| crystal | symmetry | system | theory | remark | result | expt. |
|---|---|---|---|---|---|---|
| orthorhombic AlGa2N3 | Imm2, no. 44 | -1% isotropic strain within the (001) plane | mBEEF | - | theoretical band gap 3.01 eV | AlGa2N3 (alloy, P63mc): band gap = 4.09 eV (film, photoluminescence peak) |
| antifluorite Mg2Si | - | under uniaxial strain of +2.4% in the [001] direction, other dimensions fixed | WC | - | energy relative to the unstrained cell 4.347 meV/atom; uniaxial stress, positive in tension 2.721 GPa | - |
| cubic NbPt3 | Pm-3m, no. 221 | - | r2SCAN | - | volume 15.7 Å³ per atom | NbPt3 (P21/m): volume = 15.35 Å³/atom (diffraction) |
| Sn2P2TeSe | Imm2 | - | r2SCAN | - | theoretical band gap 0.00 eV | - |
| tetragonal Al2AsIn2P3 | P-4m2, no. 115 | same cell size and shape as In2Ga2P3As | PBEsol | - | theoretical smallest direct gap 1.093 eV | - |
| rhombohedral GeInSb2 | R-3m, no. 166 | same cell size and shape as InSnSb2 | HSE06 | without LO-TO splitting | highest zone-center phonon frequency 114 cm⁻¹ | - |
| trigonal Pt3Se4Te2 | P3m1, no. 156 | at p = 2 GPa | rVV10 | without LO-TO splitting | highest zone-center phonon frequency 199 cm⁻¹ | - |
| SrBi2ZrO6 | R3 | at 2 GPa | PBEsol | - | volume 15.2 Å³ per atom | - |
| monoclinic PbSeSn2Te2 | C2, no. 5 | - | r2SCAN | - | theoretical smallest direct gap 0.311 eV | - |
| tetragonal Al3CaIr | I4mm, no. 107 | - | r2SCAN+SOC | - | density of states within about 0.2 eV of the Fermi level 0.510 states/eV per atom | - |
| cubic GaIr2Zn | Fm-3m, no. 225 | - | r2SCAN | - | volume 13.6 Å³ per atom | - |
| rhombohedral Mg3Se2Te2Zn | R3m, no. 160 | - | PBEsol | - | elastic constant C13 29.20 GPa; elastic constant C33 74.28 GPa; elastic constant C44 13.53 GPa; Poisson's ratio (Hill average) 0.339; longitudinal speed of sound in a polycrystal 4.034 km/s; transverse speed of sound in a polycrystal 1.990 km/s | - |
| orthorhombic Ge2Sn3 | Imm2, no. 44 | at p = 1 GPa | HSE06 | - | volume 29.5 Å³ per atom | - |
| cubic InNiSn | F-43m, no. 216 | - | HSE06 | - | volume 19.5 Å³ per atom | - |
| HfTiMoCu | P4mm | - | PET-OMat-S (machine-learned potential) | - | lowest optical phonon at the zone centre (negative if imaginary) 93.11 cm⁻¹ | - |
| trigonal Ga2In2STe3 | P3m1, no. 156 | -1.5% isotropic strain within the (0001) plane | r2SCAN+D3(BJ) | - | volume 30.1 Å³ per atom | - |
| BaCaBeSb2 | Cmc21 | - | HISS | - | theoretical band gap 0.81 eV | - |
| monoclinic AsNaO6Ti2 | C2/m, no. 12 | - | r2SCAN | - | formation energy -2.44 eV per atom | - |
| cubic PRhSe | P2_13, no. 198 | - | LDA | - | lowest optical phonon at the zone centre (negative if imaginary) 144.2 cm⁻¹ | - |
| rhombohedral Ba2BiLaO6 | R-3, no. 148 | - | r2SCAN | - | lowest optical phonon at the zone centre (negative if imaginary) 31.49 cm⁻¹; mean electronic relative permittivity 4.444; long-wavelength refractive index (mean over directions) 2.108; birefringence (extraordinary less ordinary index) -0.034 | - |
| CoPb2 | I4/mcm | - | HSE06 | without LO-TO splitting | highest zone-center phonon frequency 140 cm⁻¹ | - |
| monoclinic RuTaW2 | Pm, no. 6 | - | PET-OMAD-S (machine-learned potential) | - | lowest optical phonon at the zone centre (negative if imaginary) 109.8 cm⁻¹ | - |
| BrH phase III | - | at p = 1.5 GPa | r2SCAN+D3(BJ) | - | theoretical smallest direct gap 5.272 eV | - |
| tetragonal AlLuSi | I4_1md, no. 109 | same cell size and shape as YAlSi | HSE06 | - | theoretical band gap 0.00 eV | - |